compound  space group  case  measured  functional  remark  calculated band-gap energy [eV]
La2AuZn  P4/mmm  +0.8% biaxial strain in the (001) plane  -  PBE  -  0.00
N7Sc5Y2  R-3m  -0.75% (0001) biaxial strain  -  PBEsol  -  0.00
Al2GaN3  P63mc  shear strain of +5.4% between the [1-100] and [0001] directions  Al2GaN3 (alloy, P63mc): band gap = 4.87 eV (film, optical transmittance and reflectance)  HSE06  -  4.23
Mg3Na2P2S  P4/mmm  -2.4% (001) biaxial strain  -  PBEsol  -  0.00
InTe  P63/mmc  -  InTe (P63/mmc): band gap = 1.8 eV (film, 2 layers, scanning tunnelling spectroscopy)  LDA (VWN)  doubtful: the gap is so narrow that the bands may be crossed or inverted  0.13
CNNb2  R-3m  +1% (10-10) biaxial strain  -  r2SCAN  -  0.00
Co2NiSi6  I4/mmm  -1% (001) biaxial strain  -  PBEsol  -  0.00
L12 CuNi3  -  pressurized to 2 GPa  -  PBEsol  -  0.00
CsF6Nb  R-3  -  -  LDA  -  5.55
Al3PAs2  Cmc21  -1.5% uniaxial strain along [010]  -  HSE06@PBE  -  2.26
As2Zn3  Pn-3m  pressurized to 3 GPa  As2Zn3 (tetragonal) at ambient pressure: band gap = 0.93 eV (300 K)  PBEsol  -  0.00
MgMnN3Zn  Cc  AFM, alternating (001) planes  -  PBE  -  0.00
NbO8ScSi2  I-4m2  -  -  PBEsol  -  2.97
Co3IrSi4  R3  shear strain of +3% between the [0001] and [1-100] directions  -  HSE06  doubtful: the step to a band edge, which was taken from another method's bands, may not hold here  0.17
HfO8Si2Zr  Cmm2  -  -  PBE0  -  5.35
ordered In0.25Ga0.75Se  P3m1  -  -  PBE+D3(BJ)  -  0.60